ZrPbTe4 (Cmc21)
functional: PBE+D3(BJ)
density of states within about 0.4 eV of the Fermi level: 0.191 states/eV per atom

rhombohedral Ag$_2$Cu$_3$ (R-3m, rhombohedral)
functional: DFT (r2SCAN)
density of states within about 0.2 eV of the Fermi level: 0.271 states/eV per atom

hexagonal NbWSe$_2$Te$_2$ (P-6m2, hexagonal)
functional: DFT (PBE)
density of states within about 0.2 eV of the Fermi level: 0.574 states/eV per atom

KCNTe (Pbcm)
functional: LAK
hole mass (harmonic mean over directions): 1.472 m_e

monoclinic VPt$_2$S$_6$ (C2/m, monoclinic)
functional: PBE+D3(BJ)
density: 6.720 g/cm³
mean distance to the nearest neighbour: 2.380 Å
lattice constant a: 18.04 Å
lattice constant b: 3.477 Å
lattice constant c: 4.991 Å
β of the conventional cell: 90.00 °

trigonal CrSSe (P3m1, trigonal), (0001) in-plane biaxial strain of +1%
functional: rev-vdW-DF2
strain normal to the (0001) plane: -0.972 %

orthorhombic ordered Sn$_{0.25}$Si$_{0.25}$Ge$_{0.5}$ (Pmm2, orthorhombic), at 1 GPa
functional: PET-MAD-S 1.6 (machine-learned potential)
volume: 24.7 Å³/atom

trigonal LuInN$_2$ (P3m1, trigonal)
functional: DFT-LDA
elastic constant C33: 123.0 GPa
elastic constant C44: 51.45 GPa
Poisson's ratio (Hill average): 0.361
longitudinal speed of sound in a polycrystal: 4.674 km/s
transverse speed of sound in a polycrystal: 2.182 km/s
elastic Debye temperature: 294.1 K

orthorhombic RuPtPdNi (Pmmm, orthorhombic)
functional: DFT (PBEsol)
density: 14.32 g/cm³
mean distance to the nearest neighbour: 2.660 Å
lattice constant a: 3.759 Å
lattice constant b: 3.765 Å
lattice constant c: 3.780 Å
mean distance from the Ru site to its 12 nearest neighbours: 2.664 Å

zincblende InAs, (001) in-plane biaxial strain of +2%
functional: DFT (PBE)
density: 5.263 g/cm³
mean distance to the nearest neighbour: 2.690 Å
shortest distance from In to its first shell of neighbours: 2.690 Å
longest distance from In to its first shell of neighbours: 2.690 Å
strain normal to the (001) plane: -2.179 %
experiment: unstrained InAs (zincblende, F-43m): density = 5.667 g/cm³

trigonal Pb$_2$ZnSeTe$_2$ (P3m1, trigonal), at 3 GPa
functional: DFT (r2SCAN)
volume: 28.0 Å³/atom

wurtzite MgO, -2.4% [1-100] uniaxial strain, lateral dimensions fixed
functional: MACE-MPA-0+D3(BJ) (machine-learned potential)
remark: without LO-TO splitting
highest zone-center phonon frequency: 550 cm-1
experiment: unstrained MgO (rocksalt, Fm-3m): highest zone-centre phonon = 396.5 cm⁻¹ (single crystal, 295 K, infrared reflectance)

Sr2AlNbO6 (P4/mmm)
functional: DFT (PBEsol)
remark: doubtful
hole mass (harmonic mean over directions): 1.215 m_e

tetragonal CaPbSn$_2$O$_6$ (P4/mmm, tetragonal), at 15 GPa
functional: DFT (PBEsol)
change in volume: -7.405 %

trigonal Sc$_2$Ge$_2$Se$_5$ (P-3m1, trigonal)
functional: PBE+D2
hole mass (harmonic mean over directions): 0.775 m_e

rhombohedral PtNi$_4$Si$_{10}$ (R-3m, rhombohedral)
functional: DFT (PBEsol)
volume: 13.7 Å³/atom

tetragonal CsCeO$_2$ (P4/mmm, tetragonal), +1% axial strain in the [001] direction
functional: DFT-LDA
mean transverse strain: -0.098 %

fluorite CaF$_2$, +1% (111) biaxial strain, out-of-plane dimension fixed
functional: DFT-LDA
lowest optical phonon at the zone centre (negative if imaginary): 260.2 cm⁻¹
mean electronic relative permittivity: 2.356
experiment: unstrained CaF2 (fluorite, Fm-3m): electronic permittivity = 2.045

beta-Ge$_3$N$_4$, -3.6% (0001) biaxial strain, out-of-plane dimension fixed
functional: PET-OMAD-S (machine-learned potential)
energy relative to the unstrained cell: 47.01 meV/atom
mean in-plane stress, positive in tension: -18.01 GPa

cubic BSb
functional: DFT (r2SCAN)
shear modulus (Hill average): 90.96 GPa
Young's modulus (Hill average): 211.7 GPa
elastic constant C11: 198.3 GPa
elastic constant C12: 58.30 GPa
elastic constant C44: 108.4 GPa

rhombohedral B$_2$NAs (R3m, rhombohedral)
functional: DFT (PBE)
formation energy: 0.16 eV/atom

WTe$_2$, 2D sheet
functional: DFT (r2SCAN)
density of states within about 0.2 eV of the Fermi level: 0.138 states/eV per atom

trigonal Zn$_2$AsI (P3m1, trigonal)
functional: PBE+D3
formation energy: -0.34 eV/atom

rhombohedral Au$_2$CuSn$_3$ (R-3c, rhombohedral), at 3 GPa
functional: DFT (PBEsol)
change in volume: -2.966 %